Calculated properties

According to WC, SnPbSb2O4ICl (Amm2) ((1,1) superlattice) has a calculated bandgap of 1.73 eV.
According to B3PW91, GaAlO3 (R3c) has a calculated bandgap of 6.14 eV. In experiments on GaAlO3 (alloy, R-3c), the band gap is 6.45 eV (film, XPS energy-loss onset).
According to vdW-DF3-opt2, CsAuHgTeSe (Aem2) ((1,1) superlattice) has a calculated bandgap of 1.10 eV.
At the v2-sregTM level, Heusler TaCo2Al shows a calculated bandgap of 0.00 eV.